Computed values

formula & space group & case & experiment & method & bandgap calculated with G0W0 [eV] \\
\hline
LiMgCl$_{3}$ & P$\bar{3}$1m, trigonal & - & - & G₀W₀@r2SCAN & 8.63 \\
molybdenum trioxide & Ama2, orthorhombic & - & MoO3 (α): band gap 3.0 eV (approximate, reported values vary from 2.7 to 3.2 eV) & G₀W₀@r2SCAN & 3.02 \\
Pb3TiO6 & R3 & - & - & G₀W₀@r2SCAN & 2.75 \\
ReO3Br & Pmn21 & - & - & G₀W₀@r2SCAN & 3.09 \\
InSnF$_{3}$ & R$\bar{3}$, rhombohedral & against: Si & - & G₀W₀@r2SCAN & 3.77 \\
B2SeS & P2/m & - & - & G₀W₀@r2SCAN & 3.12 \\
PbSbF$_{9}$ & C2/c, monoclinic & - & - & G₀W₀@r2SCAN & 3.89 \\
CsSbO$_{3}$ & R$\bar{3}$, rhombohedral & - & - & G₀W₀@r2SCAN & 4.88 \\
TlSbO$_{2}$ & C2/c, monoclinic & - & - & G₀W₀@r2SCAN & 2.38 \\
TlMgGaS$_{4}$ & I$\bar{4}$, tetragonal & - & - & G₀W₀@r2SCAN & 3.10 \\
ZnInAlSe4 & I-4 & - & - & G₀W₀@r2SCAN & 2.98 \\
Ga$_{2}$Al$_{2}$SeS$_{5}$ & Pmc2$_{1}$, orthorhombic & - & - & G₀W₀@r2SCAN & 3.73 \\
SnP2S6 & R3 & - & band gap 2.3 eV (layered rhombohedral R3, single crystal, UV-Vis-NIR transmission) & G₀W₀@r2SCAN & 2.25 \\
GaTi2VO8 & Cmcm & - & - & G₀W₀@r2SCAN & 2.96 \\
Y$_{2}$O$_{2}$(SeO$_{3}$) & P$\bar{1}$, triclinic & - & - & G₀W₀@r2SCAN & 6.33 \\
LiTe$_{2}$O$_{4}$Cl & P4/mmm, tetragonal & - & - & G₀W₀@r2SCAN & 1.61 \\
PbYBiO$_{6}$ & P312, trigonal & - & - & G₀W₀@r2SCAN & 3.04 \\
ScInSeBr$_{2}$ & Pnma, orthorhombic & - & - & G₀W₀@r2SCAN & 2.84 \\
V$_{2}$MoO$_{8}$ & Pmn2$_{1}$, orthorhombic & - & - & G₀W₀@r2SCAN & 2.72 \\
Tl$_{2}$AlTeI$_{3}$ & P2$_{1}$, monoclinic & - & - & G₀W₀@r2SCAN & 2.71 \\
GaAlSeS$_{2}$ & P$\bar{3}$m1, trigonal & - & - & G₀W₀@r2SCAN & 3.09 \\
NbSe2Br2 & C2/m & - & - & G₀W₀@r2SCAN & 2.02 \\
bismuth dioxide & C2/c, monoclinic & - & optical gap 2.0 eV (monoclinic, powder, UV-Vis diffuse reflectance) & G₀W₀@r2SCAN & 2.51 \\
LiClO3 & C2/m & - & - & G₀W₀@r2SCAN & 9.63 \\